Task: estimate the r2SCAN result for LaRuGeF (P4/nmm).
Answer: volume per atom 18.2 Å³ per atom

Q: What does r2SCAN give for Sr$_{2}$AgZn$_{3}$Sn$_{4}$ (P$\bar{4}$m2)?
A: The volume per atom is 24.6 Å³ per atom.

Q: What does r2SCAN give for Fe2VTe4 (C2/m)?
A: The volume per atom is 26.0 Å³ per atom.

Q: What does r2SCAN+rVV10 give for C$_{28}$H$_{36}$N$_{2}$O$_{4}$S$_{2}$ (P$\bar{1}$)?
A: The volume per atom is 8.6 Å³ per atom.

Task: estimate the r2SCAN result for TiIrPtAl (I-4m2).
Answer: volume per atom 14.6 Å³ per atom

Task: estimate the r2SCAN result for Pd$_{2}$Cu$_{2}$P (Ccc2).
Answer: volume per atom 13.6 Å³ per atom

Task: estimate the r2SCAN result for Pt3Ag7 (C2/m).
Answer: volume per atom 16.5 Å³ per atom

Q: What does r2SCAN+U give for CuMnWO$_{6}$ (P4$_{2}$nm)?
A: The volume per atom is 10.3 Å³ per atom.

Task: estimate the r2SCAN result for Cs$_{4}$IrO$_{5}$ (I4).
Answer: volume per atom 23.2 Å³ per atom

Task: estimate the r2SCAN+rVV10 result for BaSrMnS$_{3}$ (Pnma).
Answer: volume per atom 25.3 Å³ per atom

Task: estimate the r2SCAN+U+rVV10 result for CsCeCo$_{2}$Cl$_{8}$ (R$\bar{3}$).
Answer: volume per atom 28.1 Å³ per atom

Q: What does r2SCAN+rVV10 give for LaMnInSe$_{3}$ (P2$_{1}$/m)?
A: The volume per atom is 27.5 Å³ per atom.

Task: estimate the r2SCAN result for Sc$_{3}$Ir$_{5}$Si$_{2}$ (P4/mbm).
Answer: volume per atom 15.7 Å³ per atom

Measurements on YCu3Mn4O12 (Im-3) find a volume of 9.54 Å³/atom (diffraction).
Q: What does r2SCAN+U give for A-site-ordered perovskite YCu$_{3}$Mn$_{4}$O$_{12}$ (Im$\bar{3}$)?
A: The volume per atom is 9.6 Å³ per atom.

Experimentally, NbZn3 (Pm-3m) has a volume of 15.22 Å³/atom (diffraction).
Task: estimate the r2SCAN result for L12 NbZn$_{3}$ (Pm$\bar{3}$m).
Answer: volume per atom 14.8 Å³ per atom

Task: estimate the r2SCAN+rVV10 result for KYCuS$_{3}$ (P2$_{1}$/m).
Answer: volume per atom 24.4 Å³ per atom

Q: What does r2SCAN give for Gd$_{2}$Co$_{3}$Ge$_{5}$ (C2/c)?
A: The volume per atom is 16.3 Å³ per atom.

Task: estimate the r2SCAN+rVV10 result for AlSn$_{4}$S$_{6}$ (Cc).
Answer: volume per atom 26.2 Å³ per atom

Task: estimate the r2SCAN result for Pd$_{8}$Bi (I4/mmm).
Answer: volume per atom 15.8 Å³ per atom

Q: What does r2SCAN give for Lu$_{5}$Sn$_{3}$O (I4/mcm)?
A: The volume per atom is 23.8 Å³ per atom.

Task: estimate the r2SCAN result for AgCu$_{2}$AlSe$_{4}$ (I$\bar{4}$2m).
Answer: volume per atom 22.3 Å³ per atom

Q: What does r2SCAN give for Ta$_{2}$IrPd$_{6}$ (C2/m)?
A: The volume per atom is 15.3 Å³ per atom.

Task: estimate the r2SCAN result for V$_{4}$GaAsN$_{2}$ (P$\bar{6}$m2).
Answer: volume per atom 11.8 Å³ per atom

In experiments on RbGeI3 (Pm-3m), the volume is 43.07 Å³/atom (diffraction).
Task: estimate the r2SCAN+rVV10 result for RbGeI$_{3}$ (Pnma).
Answer: volume per atom 38.0 Å³ per atom